Simulation summary

## In2CS (R3m)
DFT-LDA results
atomic volume: 20.1 Å³/atom

## WC-type tantalum mononitride
DFT (PBE) results
lowest optical phonon frequency at Γ (imaginary shown as negative): 511.4 cm⁻¹

## HfZrS4 (P-3m1)
PBE+D3(BJ) results
formation energy per atom: -1.68 eV per atom

## Cd2AsI (P3m1)
revPBE+D3 results
remark: without LO-TO splitting
highest-frequency Γ mode without LO–TO splitting: 217 cm⁻¹

## MnCd2Te3 (Cm), +1% uniaxial strain parallel to [010]
PET-OMat-S (machine-learned potential) results
atomic volume: 34.9 Å³/atom

## GaScO3 (Cm)
HSE06 hybrid DFT results
calculated electronic band gap: 4.67 eV

## Ba3Sc2O6 (I4/mmm)
HSEsol results
calculated direct band gap: 3.384 eV

## PbSi3CGe3 (Cm)
DFT (PBEsol) results
average Pb-site bond length (first coordination sphere): 2.368 Å

## Co3Nb (Pm-3m), lattice parameters set to NbRu3 values
DFT (PBEsol) results
net magnetization: 0.44 μB per atom
experiment: unstrained Co3Nb (C15, Fd-3m): saturation moment per atom = 0.128 μB

## Rb3Na2Br5 (I4/mmm), +4.5% biaxial strain in the (001) plane, other dimensions held
PET-MAD-S 1.6+D3(BJ) (machine-learned potential) results
total energy per atom referenced to zero strain: 16.38 meV atom⁻¹
half-trace of the in-plane stress tensor (compression negative): 1.447 GPa

## MnCdS2 (P3m1)
DFT (PBEsol) results
remark: not the ground state
maximum atom-resolved spin moment: 4.287 μB

## Pb2SnCGe2 (I-4m2)
PET-OMAD-S (machine-learned potential) results
atomic volume: 25.8 Å³/atom

## AlGa3N3As (Cm)
r2SCAN meta-GGA results
D(E) averaged from about 0.2 eV below to about 0.2 eV above E_F: 0.027 states/eV per atom

## Al6PAs5 (Pm), (001) plane strained biaxially by -1.5%
rSCAN results
conduction-band effective mass: 0.31 m0

## Sn2S3Se (Cm), ordered Cm structure with 33% unlike-atom pairs
PBE+D3(BJ) results
unit-cell parameter a: 24.39 Å
lattice parameter b: 3.712 Å
c-axis length: 6.418 Å
mass density: 4.886 g/cc
mean nearest-neighbour distance: 2.606 Å
angle β between the conventional lattice vectors a and c: 105.2 deg

## stishovite (silicon dioxide) (P4_2/mnm), +1.5% uniaxial strain parallel to [100]
HSE06@PBE results
calculated electronic band gap: 7.45 eV
experiment: unstrained SiO2 (P42/mnm): optical gap = 8.75 eV (single crystal, 290 K, optical absorption threshold)

## CdZn3Se4 (P-43m)
DFT (PBEsol) results
lowest optical phonon frequency at Γ (imaginary shown as negative): 49.75 cm⁻¹
optical birefringence (extraordinary minus ordinary): 0.000

## ZnHgTe2 (P-4m2), -0.75% uniaxial strain parallel to [110]
DFT (PBEsol) results
mean transverse strain ε_trans: 0.296 %

## Si5C3Ge2 (Imm2)
DFT-LDA results
formation energy per atom: 0.13 eV per atom

## NbTaC2 (C2/m)
r2SCAN meta-GGA results
unit-cell parameter a: 10.49 Å
lattice parameter b: 3.163 Å
c-axis length: 5.485 Å
mass density: 11.04 g/cc
mean nearest-neighbour distance: 2.229 Å
angle β between the conventional lattice vectors a and c: 100.0 deg

## rock-salt yttrium monophosphide (Fm-3m)
DFT (PBEsol) results
D(E) averaged from about 0.2 eV below to about 0.2 eV above E_F: 0.114 states/eV per atom
direction-averaged Drude plasma frequency: 2.429 eV
bulk resistivity × MFP, directional mean: 57.73 10⁻¹⁶ Ω m²

## huntite-type Fe3LaB4O12, (0001) plane strained biaxially by -0.75%
r2SCAN meta-GGA results
remark: not the ground state
calculated electronic band gap: 1.51 eV

## Co3PtSi4 (R3)
GFN1-xTB (tight binding) results
bulk modulus B: 147 GPa

## Au5HBr4 (I4/mmm)
PBE+D3(BJ) results
formation energy per atom: 0.03 eV per atom